Computed values

Compound; Space group; System; Method; Calculated energy gap [eV]; expt.
Hf3CN2; P-3m1; -; DFT (PBE); 0.0; -
Hf₆In₅; P6₃/mmc; -; r2SCAN meta-GGA; 0.0; -
Na₄SnS₄; P4̄2₁c; (001) surface, 10.5 Å thick; HSE06@PBE; 3.0; bulk Na4SnS4 (tetragonal, second modification): band gap 3.25 eV
PtGe2; -; (100) film, about 12 Å thick, with Cu for the outermost Ge; DFT (PBE); 0.0; -
Al₄PAsSb₂; Pm; -; revPBE; 0.9; -
Mg3ZnO4; Pmmm; -; HSE06 hybrid DFT; 4.8; -
scheelite SrWO₄; -; -; HSE06@PBE; 6.3; -
chalcopyrite ZnSnP₂; -; (110) surface, 8.0 Å thick; PBE0@PBE; 2.0; bulk ZnSnP2 (I-42d): band gap 1.62 eV
In₄Al₂As₅N; Cm; -; DFT (PBE); 0.0; -
Sn₃Si₅; Amm2; -; r2SCAN meta-GGA; 0.0; -
3R-ZrCl2; R3m; sheet, 1 layer; HSE06@PBE; 1.5; -
SrCd; Pm-3m; (110) surface, 11.2 Å film; DFT (PBEsol); 0.0; -
Fe₂Co₂PtNi; P4/mmm; (110) surface, 6.1 Å thick; DFT (PBE); 0.0; -
GaAlN₂; P3m1; -; HSE06@PBE; 4.0; -
YInGa₄Al₂N₈; Cm; -; DFT (PBEsol); 1.6; -
Rb3TaO8; I-42m; -; PBE0@PBE; 6.6; -
MgTiO₃; -; (0001)-oriented film, about 9 Å thick, with tin in place of the outermost titanium; DFT (PBE); 2.1; -
InAlN₂; R3m; -; HSE06+D4; 1.9; Al0.5In0.5N (alloy, wurtzite, P63mc): optical gap 2.56 eV (film, sputtered on sapphire, degenerate n-type 10^20-10^21 cm-3, Burstein-Moss shifted)
KNa5Sb2; P3m1; -; rev-vdW-DF2; 0.3; -
HfSe2; -; sheet; WC; 0.4; -
Bi₂O₂Se; I4/mmm; (101) surface, 11.1 Å thick; HSE06@PBE; 2.1; -
RbAuS; -; (100)-oriented film, about 10 Å thick, with thallium in place of the outermost gold; MS2; 0.2; -
LiTiO₂; I4₁/amd; (001) surface, 8.4 Å thick; r²SCAN+rVV10; 0.0; -
WMoSe4; C2/m; -; HSE06@PBE; 1.2; Mo0.5W0.5Se2 (monolayer, P63/mmc): optical gap 1.57 eV (monolayer, 300 K, photoluminescence)
MgBe2As2; P-3m1; (11-20) surface, 15.1 Å film; HSE06@PBE; 1.2; -
SnPbGe₂; Pmn2₁; (100) surface, 8.8 Å thick; rev-vdW-DF2; 0.0; -
CdMnCl₄; P2/m; two-dimensional crystal, 1-layer; HSE06 hybrid DFT; 4.6; -
NaLiNb₂O₆; R3; -; PBE+SOC; 3.1; -
Ba₆SiGeO₁₀; I4̄2m; -; vdW-DF; 3.5; -
BaSrBiCl; P4/mmm; -; DFT (PBE); 0.0; -
Ga₂TeS; -; two-dimensional crystal; r²SCAN+rVV10; 1.3; -
AlInGaPSb2; C2221; -; PBE0@PBE; 1.4; -